Formula	Symmetry	System	Method	Remark	Result	measured
triclinic Mg2Si2SbPAs2	#1	-	PBEsol	-	volume per atom 24.0 Å³ per atom	-
monoclinic Cu7Sn3	#12	-	HSE06	-	N(E) within ~0.2 eV of E_F 0.242 states/eV per atom	-
triclinic InSbSe4	#2	-	SevenNet-l3i5 (machine-learned potential)	-	E_form -0.27 eV per atom	-
trigonal ZrSn3S6Te2	#156	-	LDA	-	N(E) within ~0.4 eV of E_F 0.232 states/eV per atom	-
monoclinic V2OH2F2	#15	+3.6% shear strain between [010] and [001]	r2SCAN	doubtful	electron effective mass m* 4.82 m₀	-
tetragonal potassium trichlorocuprate(I) (K2CuCl3)	#139	-	PBEsol	-	hole conductivity effective mass (directional harmonic mean) 2.485 m₀	-
trigonal Cu3Pt2Ni	#156	-	PBEsol	-	magnetization M 0.06 Bohr magnetons per atom	-
orthorhombic PtPdSi	#38	-	r2SCAN	-	longest Pt bond length in the first coordination shell 2.921 Å	-
orthorhombic KCs3I4	#65	-	r2SCAN	-	E_form -1.87 eV per atom	-
orthorhombic Rb2Pt3S4	#69	-3% biaxial strain in the (001) plane, other dimensions held	r2SCAN	doubtful	hole conductivity effective mass (directional harmonic mean) 1.705 m₀	-
triclinic GaSe2	#1	+2.4% uniaxial strain along [100]	PBEsol	-	hole conductivity effective mass (directional harmonic mean) 1.633 m₀; E_strain 2.779 meV atom⁻¹; uniaxial stress σ (positive in tension) 1.653 GPa	-
monoclinic InGa5Te3Se3	#8	-0.5% biaxial strain in the (001) plane	vdW-DF-cx	-	hole conductivity effective mass (directional harmonic mean) 0.368 m₀	-
hexagonal NaScAsH	#186	-	EV93	doubtful	electron effective mass m* 1.24 m₀	-
monoclinic Li4CrFe3O8	#10	-	LDA	-	magnetization M 0.93 Bohr magnetons per atom	-
tetragonal YCoOsGe2	#119	-	PBEsol	-	N(E) within ~0.2 eV of E_F 0.462 states/eV per atom	-
Co2Pt4AuCu	P4mm	-	PBEsol+DMFT	-	maximum long-time d-shell magnetic moment in the paramagnetic phase 1.458 μB; largest unscreened (instantaneous) d-shell local moment 1.845 μB; quasi-particle mass in units of the bare band mass 2.775	-
CO2	R-3c	-	r2SCAN+D3(BJ)	doubtful	a-axis length 9.784 Å; unit-cell parameter c 12.09 Å	-
orthorhombic Mg5BeNiS8	#71	-	PET-MAD-S 1.6 (machine-learned potential)	-	Voigt–Reuss–Hill shear modulus 43.26 GPa; Young's modulus E in the Hill approximation 107.7 GPa; Poisson's ratio ν_H in the Hill approximation 0.245; isotropic aggregate V_P 6.733 km/s; isotropic aggregate V_S 3.913 km/s; Θ_D (elastic) 498.2 K	-
CoOF	P41212	spins up-down-up-down	mTASK	-	magnetization M 0.00 Bohr magnetons per atom	-
monoclinic SnAu2SbBi2	#8	at 2 GPa	optPBE-vdW	-	theoretical band-gap energy 0.00 eV	-
ZrV3Co4Ge4	Pm	on the lattice of V3WCo4Ge4	LDA	-	theoretical band-gap energy 0.00 eV	-
C38-type manganese aluminum germanide	-	-	HSE06	-	theoretical band-gap energy 0.00 eV	band gap = 0 eV (metallic, no gap)
Fe5Pt6Mn	Cmmm	-	PBEsol	-	N(E) within ~0.4 eV of E_F 0.828 states/eV per atom; spin polarization around the Fermi energy -18.61 %; maximum site-projected spin moment 3.405 μB	-
tetragonal YbCo2Ga2	#139	-3% biaxial strain in the (001) plane	r2SCAN	-	volume per atom 15.5 Å³ per atom	-
orthorhombic bismuth tungstate (Bi2WO6)	#41	+1% biaxial strain in the (100) plane	HSE06	-	longest O bond length in the first coordination shell 2.813 Å; lattice strain perpendicular to the (100) planes -0.422 %	-
tetragonal Zr2WAl	#123	-	optPBE-vdW	without LO-TO splitting	maximum zone-center phonon frequency (no LO-TO splitting) 261 cm⁻¹	-
Ta2O5	C2/m	+2.4% uniaxial strain along [001]	HSE06	-	longest Ta bond length in the first coordination shell 2.065 Å; mean transverse strain ε_trans -0.490 %	-
tetragonal Hg2Cd2S3Se	#123	-	PBEsol	-	N(E) within ~0.2 eV of E_F 0.274 states/eV per atom	-
orthorhombic LuGeSi	#63	on the lattice of YGeSi	v2-sregTM	-	N(E) within ~0.2 eV of E_F 0.396 states/eV per atom	-
rhombohedral Hf3RuC2N2	#166	on the lattice of Hf3TaC2N2	PBEsol+DMFT	-	maximum long-time d-shell magnetic moment in the paramagnetic phase 0.187 μB; largest unscreened (instantaneous) d-shell local moment 1.489 μB; quasi-particle mass in units of the bare band mass 1.149	-
CdB2O4	I4/m	-2.4% uniaxial strain along [001]	PBEsol	-	theoretical smallest direct gap 3.620 eV	-
trigonal In2Al4As5Sb	#156	on the lattice of In2Al4P5Sb	PBEsol	-	electron effective mass m* 0.33 m₀	-